Calculated properties

We ran PBE on HfMo2N3 in P-6m2, #187 and found that its lattice constant a is 2.939 angstrom, its unit cell dimension c is 17.16 angstrom, its ρ is 10.67 g/cm3 and its mean nearest-neighbor separation is 2.213 angstrom.
We ran PBE on C14 Laves phase TiFe2 in P63/mmc (+2.4% uniaxial strain along [0001]) (remark: doubtful) and found that its lattice constant a is 4.736 angstrom, its unit cell dimension c is 7.939 angstrom, its ρ is 6.873 g/cm3, its mean nearest-neighbor separation is 2.499 angstrom, its minimum first-shell distance around Fe is 2.339 angstrom and its longest Fe bond length in the first coordination shell is 2.420 angstrom. In experiments on unstrained TiFe2 (MgZn2 type, P63/mmc), a = 4.777, c = 7.807 Å (64.6 at% Fe).
When AlBN2 in P-3m1, #164 is calculated with r2SCAN+rVV10, the lattice constant a is 2.856 angstrom, the unit cell dimension c is 13.93 angstrom, the ρ is 2.220 g/cm3 and the mean nearest-neighbor separation is 1.649 angstrom.
When YMo4N5 in P4/mmm is calculated with PBEsol, the lattice constant a is 7.324 angstrom, the unit cell dimension c is 3.273 angstrom, the ρ is 5.133 g/cm3, the mean nearest-neighbor separation is 1.930 angstrom, the minimum first-shell distance around Mo is 1.881 angstrom and the longest Mo bond length in the first coordination shell is 1.941 angstrom.
When Ti2ZrNbGe2Si6 in C222 (+1.6% biaxial strain in the (010) plane) is calculated with PBEsol, the lattice constant a is 4.976 angstrom, the b is 8.647 angstrom, the unit cell dimension c is 8.561 angstrom, the ρ is 5.351 g/cm3, the mean nearest-neighbor separation is 2.584 angstrom and the minimum first-shell distance around Nb is 2.604 angstrom.
When Na2LiCo3O6 in C2/m, #12 ((001)-plane biaxial strain: +1.5%) is calculated with PBE, the lattice constant a is 13.33 angstrom, the b is 2.949 angstrom, the unit cell dimension c is 6.005 angstrom, the ρ is 4.796 g/cm3, the mean nearest-neighbor separation is 2.022 angstrom and the minimum first-shell distance around O is 1.936 angstrom.
We ran PBEsol on MgZn3O4 in Amm2, #38 ((010)-plane biaxial strain: -3.6%) and found that its lattice constant a is 3.146 angstrom, its b is 8.107 angstrom, its unit cell dimension c is 7.510 angstrom, its ρ is 4.931 g/cm3, its mean nearest-neighbor separation is 1.919 angstrom and its minimum first-shell distance around Mg is 1.898 angstrom.
When NiRuCl6 in C2 is calculated with PBE+D3(BJ), the lattice constant a is 5.962 angstrom, the b is 10.32 angstrom, the unit cell dimension c is 5.964 angstrom, the ρ is 3.562 g/cm3, the mean nearest-neighbor separation is 2.332 angstrom and the ∠(a, c) of the conventional cell is 109.0 deg.
When RuCo3Si8 in R-3m (at 7.5 GPa) is calculated with PBE, the lattice constant a is 3.737 angstrom, the unit cell dimension c is 38.34 angstrom, the ρ is 5.399 g/cm3, the mean nearest-neighbor separation is 2.283 angstrom, the minimum first-shell distance around Si is 2.233 angstrom and the longest Si bond length in the first coordination shell is 2.677 angstrom.
We ran PBE+D3(BJ) on Ti2Se2STe in P3m1, #156 (at p = 4 GPa) and found that its lattice constant a is 3.378 angstrom, its unit cell dimension c is 12.06 angstrom, its ρ is 5.760 g/cm3, its mean nearest-neighbor separation is 2.519 angstrom, its minimum first-shell distance around S is 2.398 angstrom and its longest S bond length in the first coordination shell is 2.398 angstrom.
We ran PBEsol on Zn2InGaO5 in P6_3/mmc, #194 ((0001)-plane biaxial strain: -1.5%) and found that its lattice constant a is 3.256 angstrom, its unit cell dimension c is 22.71 angstrom, its ρ is 6.294 g/cm3, its mean nearest-neighbor separation is 1.971 angstrom, its minimum first-shell distance around Zn is 1.959 angstrom and its longest Zn bond length in the first coordination shell is 1.983 angstrom. Experimentally, unstrained Zn2InGaO5 (P63/mmc) has a = 3.291, c = 22.485 Å (single crystal, single-crystal XRD).
When In3Ga2AlN6 in P3m1, #156 is calculated with PBEsol, the lattice constant a is 3.343 angstrom, the unit cell dimension c is 16.42 angstrom, the ρ is 6.217 g/cm3, the mean nearest-neighbor separation is 2.003 angstrom, the minimum first-shell distance around Ga is 1.926 angstrom and the longest Ga bond length in the first coordination shell is 2.020 angstrom.